First-principles data

According to WC, rhombohedral F3 K1 (No. 166) (remark: doubtful) has a me* of 2.96 m₀.
According to ωB97X, tetragonal ordered Sr0.75Ba0.25S (No. 123) has a calculated smallest direct gap of 7.937 eV.
At the B3LYP level, tetragonal Ba1 Cu2 O2 (No. 141) (at 9 GPa) shows a calculated band gap Eg of 3.27 eV.
At the r2SCAN+D3(BJ)-ATM level, cubic Al4 N3 P1 (No. 215) shows a heat of formation of -1.12 eV per atom.
At the r2SCAN+SOC level, tetragonal Al4 La2 Mg1 Zn3 (No. 115) shows a calculated band gap Eg of 0.00 eV.
At the HSE06 level, In2GaAlO6 (P-6m2) (+2.4% biaxial strain in the (0001) plane, other dimensions held) shows a calculated band gap Eg of 3.12 eV.
According to PET-OMat-S (machine-learned potential), tetragonal Co4 Ge6 Mo1 W1 (No. 139) has an elastic tensor component C11 of 195.1 GPa, an elastic tensor component C12 of 146.7 GPa, an elastic tensor component C13 of 123.0 GPa, an elastic tensor component C33 of 239.9 GPa and an elastic tensor component C44 of 25.01 GPa.
According to PBEsol, monoclinic Cd1 Mg1 S3 Se1 Zn2 (No. 8) has an ε∞ (isotropic average) of 5.861 and a long-wavelength refractive index n∞ averaged over polarisation directions of 2.421.
In experiments on unstrained Cu2SiS3 (Cc), the band gap is 2.56 eV (powder). At the r2SCAN level, monoclinic Cu2SiS3 (Cc) (+3.6% uniaxial strain along [001], other dimensions held) shows a calculated smallest direct gap of 1.235 eV.
At the PBEsol level, hexagonal Cu1 Ga2 Mg6 (No. 189) shows a calculated band gap Eg of 0.00 eV.
According to optB88-vdW, VFeF6 (R-3) has a calculated band gap Eg of 0.00 eV.
In experiments on unstrained TaV2 (Fd-3m), the volume is 15.29 Å³/atom (diffraction). According to PBEsol, C15 Laves phase TaV2 (-2% uniaxial strain along [110]) has a volume per atom of 14.6 Å³ per atom.
According to PET-OMAD-S (machine-learned potential), hexagonal Al2 Pt1 Ti6 (No. 189) has an elastic tensor component C44 of 66.73 GPa, a Poisson's ratio (Voigt–Reuss–Hill average) of 0.281, an isotropic aggregate VP of 5.649 km s⁻¹, a shear sound speed (polycrystalline) of 3.119 km s⁻¹ and a Debye characteristic temperature from elastic data of 407.0 K.
According to PBEsol+DMFT, orthorhombic Ag1 Ni3 (No. 25) has a largest persistent d-electron local moment in the paramagnet of 0.416 μ_B, an instantaneous d-shell moment (maximum over sites) of 1.028 μ_B and a quasiparticle mass enhancement of 2.720.
At the B3PW91 level, orthorhombic ordered Rb0.5Li0.5Cl (No. 63) shows a calculated smallest direct gap of 6.899 eV.
At the HSE06 level, orthorhombic Ge3 Si1 Ta4 Zr4 (No. 38) shows a near-Fermi-level density of states (DOS, window half-width ≈ 0.4 eV) of 0.388 states/eV per atom.